Compound; Space group; System; experiment; Method; Remark; Result
Ba3Ti2SnO9; No. 38; +1.6% uniaxial deformation along [001]; -; DFT-PBE; -; calculated band-gap energy 2.40 eV
Hf3S3Te2Se; No. 157; -1% uniaxial deformation along [11-20]; -; PBE+D3(BJ); -; "strain-induced change in total energy 0.809 meV/atom; uniaxial tensile stress (negative in compression) -0.953 GPa"
CuAu-type InGaP2; -; +1.5% uniaxial deformation along [110]; -; GFN1-xTB (tight binding); -; "strain-induced change in total energy 1.025 meV/atom; uniaxial tensile stress (negative in compression) 0.941 GPa"
Janus SnSSe; P3m1; +2.4% biaxial strain in the (0001) plane; -; PBE+D3(BJ); -; lattice strain Δd/d_0 of the (0001) planes -2.711 %
NaMgP; No. 186; ε_biax = +2.25% in the (0001) plane, all other strains zero; -; HSE06@PBE; -; calculated band-gap energy 1.66 eV
Te; P3121; -; volume = 33.99 Å³/atom (diffraction); DFT (r2SCAN); -; volume per atom 36.1 Å^3/atom
cubic perovskite lead metastannate; No. 221; -; -; r2SCAN+SOC; -; electron effective mass 0.28 m₀
CoIr; No. 129; ordered P4/nmm structure with 17% unlike-atom pairs; -; DFT-PBE; -; "average DOS within approximately ±0.4 eV of the Fermi level 1.239 states/eV per atom; DOS spin polarization near E_F -33.71 %; maximum site-projected spin moment 1.740 Bohr magnetons"
HfZrN2; P-6m2; -; -; DFT-PBEsol; -; volume per atom 11.6 Å^3/atom
Zr2N2S; P-3m1; +2.4% biaxial strain in the (11-20) plane; unstrained Zr2N2S (P-3m1): a = 3.605, c = 6.421 Å (powder, diffraction); DFT-PBEsol; -; "a-axis length 3.642 Å; c 6.523 Å; mass density 5.494 g/cm³; mean nearest-neighbour distance 2.262 Å; shortest N nearest-neighbour distance 2.121 Å; d_max from N to its first coordination shell 2.196 Å"
InAlSb2; No. 115; under 4 GPa pressure; -; PBE+SOC; -; volume per atom 30.7 Å^3/atom
Sb2PClI2; No. 26; -; -; DFT (LDA); -; electron effective mass 0.41 m₀
Hg6S2Se3Te; No. 156; biaxial ε_∥ = -1%, (0001) plane; -; PET-OMAD-S+D3(BJ) (machine-learned potential); -; "strain-induced change in total energy 1.197 meV/atom; average in-plane stress (σ_xx + σ_yy)/2 (tensile > 0) -0.731 GPa"
GaHO2; -; sheet; -; r2SCAN+D3(BJ); -; conduction band minimum below the vacuum level 2.62 eV
Sn4PbGe3; No. 6; -; -; DFT-PBE; -; volume per atom 33.0 Å^3/atom
2H-molybdenum ditelluride; No. 194; under 1 GPa pressure; -; LDA (VWN); -; electron effective mass 0.46 m₀
Sn2C3Si3; No. 156; -; -; MACE-MPA-0 (machine-learned potential); -; lowest zone-center optical phonon frequency (negative if imaginary) 40.62 1/cm
MgZnTe2; P3m1; +4.5% biaxial strain in the (11-20) plane; -; DFT-PBEsol; -; "a-axis length 4.515 Å; c 7.631 Å; mass density 4.428 g/cm³; mean nearest-neighbour distance 2.718 Å; shortest Zn nearest-neighbour distance 2.694 Å; d_max from Zn to its first coordination shell 2.760 Å"
YScGaN3; No. 44; biaxial ε_∥ = -3%, (001) plane; -; DFT-PBEsol; -; volume per atom 11.3 Å^3/atom
Al3Ta3N8; No. 174; -; -; DFT (r2SCAN); doubtful; hole effective mass m_h* harmonically averaged over directions 1.415 m₀
body-centered cubic tin; -; -; -; PET-OMAD-S (machine-learned potential); doubtful: it includes the strain energy of another functional's geometry; ΔE (vs. Pm-3m phase) -15.48 meV/atom
LiMg2Sn; No. 8; +3% shear deformation between [100] and [010]; -; DFT-PBE; -; "average DOS within approximately ±0.2 eV of the Fermi level 0.330 states/eV per atom; Fermi-surface average of v_F 8.963 10⁵ m/s"
Y3Al2BN6; P3m1; -; -; DFT-PBEsol; -; calculated minimum vertical band gap 1.892 eV
AlB2N2P; Cm; -1% uniaxial strain along [001]; -; PET-MAD-S 1.6+D3(BJ) (machine-learned potential); -; volume per atom 13.0 Å^3/atom
WC-type vanadium nitride; -; -; -; PW91; -; Fermi-surface average of v_F 2.435 10⁵ m/s
Mg5Zn3Se8; No. 160; -; -; MACE-MPA-0+D3(BJ) (machine-learned potential); -; formation enthalpy -1.00 eV atom⁻¹
GaTiO3; Pm-3m; -; -; DFT (LDA); -; calculated band-gap energy 0.00 eV
NbSnS4; -; 2D slab, in-plane uniaxial ε = +1.5%, ⊥ shortest lattice translation, other dimensions kept constant; -; DFT-PBEsol; -; "mean nearest-neighbour distance 2.488 Å; thickness between the outermost atoms 2.857 Å; shortest S nearest-neighbour distance 2.466 Å; d_max from S to its first coordination shell 2.641 Å"
PbSiGe2; No. 115; -; -; PET-OMAD-S (machine-learned potential); -; lowest zone-center optical phonon frequency (negative if imaginary) 49.61 1/cm
NbW3S8; No. 25; -; -; rev-vdW-DF2; -; volume per atom 18.2 Å^3/atom
In5AlN5P; No. 156; -; -; MACE-MPA-0 (machine-learned potential); -; formation enthalpy -0.11 eV atom⁻¹
α-aluminum; -; under 6 GPa pressure; Al (Fm-3m) at ambient pressure: volume = 16.60 Å³/atom (diffraction); EAM (force field); -; volume per atom 15.4 Å^3/atom